Calculated properties

Task: estimate the HSE06 result for KBiHf2O6 (#146).
Answer: computed smallest direct gap 5.064 eV and median energy of the optical transitions 8.988 eV

Q: What does HSE06 give for TeSe3O (#1) (+3% biaxial strain in the (001) plane, other dimensions held)?
A: The computed band gap is 1.83 eV.

Q: What does LDA give for L12 LuGa3?
A: The volume is 17.0 Å³ per atom.
In the lab, it shows a volume of 18.11 Å³/atom (diffraction).

Task: estimate the PBEsol result for BaCa2GaO4F (#140).
Answer: computed band gap 4.20 eV

Q: What does PBEsol give for CsCl-type LaIn (Pm-3m)?
A: The elastic constant C44 is 41.08 GPa, the Poisson's ratio (Hill average) is 0.321, the longitudinal speed of sound in a polycrystal is 3.421 km/s, the transverse speed of sound in a polycrystal is 1.756 km/s and the elastic Debye temperature is 189.4 K.

Task: estimate the PBEsol result for Al5SiS4 (#87) (at 12 GPa).
Answer: volume 15.0 Å³ per atom

Q: What does r2SCAN give for HfZrAg8 (#12)?
A: The computed band gap is 0.00 eV.

Task: estimate the PET-MAD-S 1.6 (machine-learned potential) result for AuCu2Li (I-4m2).
Answer: lowest optical phonon at the zone centre (negative if imaginary) 103.1 cm⁻¹

Task: estimate the r²SCAN+D3(BJ) result for NbSeSH (#160).
Answer: mean electron mass 0.69 electron masses

Q: What does vdW-DF give for Nb3B4 (#71)?
A: The density of states within about 0.2 eV of the Fermi level is 0.314 states/eV per atom.

Task: estimate the rev-vdW-DF2 result for Ga5Al3Se7S (#156) (at 1 GPa).
Answer: hole mass (harmonic mean over directions) 0.306 m_e

Task: estimate the PBEsol result for NpNi2Sn2 (#139).
Answer: density of states within about 0.4 eV of the Fermi level 2.017 states/eV per atom and largest spin moment on one atom 3.813 μB

Q: What does HSE06 give for Ba2CdPBi (#36) (remark: doubtful: it includes the strain energy of another functional's geometry)?
A: The energy of formation is -0.92 eV per atom.

Task: estimate the HSE06 result for Sc6In2ON (#123) (remark: doubtful: it includes the strain energy of another functional's geometry).
Answer: energy of formation -1.39 eV per atom

Q: What does r2SCAN give for MnCu4Hg5 (#123)?
A: The volume is 16.7 Å³ per atom.

Q: What does PBEsol give for KNiO6I (P312) (+2.4% uniaxial strain along [0001])?
A: The onset of strong absorption (10 per μm) is 1.530 eV, the refractive index at 589 nm is 2.525 and the extinction coefficient at 193 nm is 0.164.

Q: What does TPSS give for lead-tin yellow type I (#139) (at 12 GPa)?
A: The volume is 14.1 Å³ per atom.

Task: estimate the PBEsol result for Co4Ni3Ga (#139) (-0.5% biaxial strain in the (001) plane).
Answer: lattice constant a 3.438 Å, lattice constant c 14.40 Å, density 9.401 g/cm³, mean distance to the nearest neighbour 2.431 Å, shortest distance from Co to its first shell of neighbours 2.431 Å and longest distance from Co to its first shell of neighbours 2.529 Å

Q: What does r2SCAN give for MoGa6 (#225)?
A: The volume is 16.9 Å³ per atom.

Task: estimate the PBEsol result for Mn14FeSn (#38) (remark: doubtful).
Answer: density of states within about 0.4 eV of the Fermi level 1.329 states/eV per atom, spin polarisation near the Fermi level 1.90 % and largest spin moment on one atom 1.265 μB

Task: estimate the PBEsol result for Mn2Ni4SiGe (P4/mmm) (remark: doubtful).
Answer: lattice constant a 3.756 Å and lattice constant c 6.434 Å

Q: What does r2SCAN give for MnP-type WP (Pnma) (-0.75% uniaxial strain along [010])?
A: The longest distance from W to its first shell of neighbours is 2.555 Å and the mean transverse strain is 0.177 %.

Task: estimate the r2SCAN result for In3Ga4P6As (#8) (-0.75% biaxial strain in the (100) plane).
Answer: hole mass (harmonic mean over directions) 0.202 m_e, energy relative to the unstrained cell 1.328 meV/atom and mean in-plane stress, positive in tension -1.183 GPa

Q: What does PBEsol give for Sc2GeO4 (#166) (at 6 GPa)?
A: The hole mass (harmonic mean over directions) is 2.119 m_e.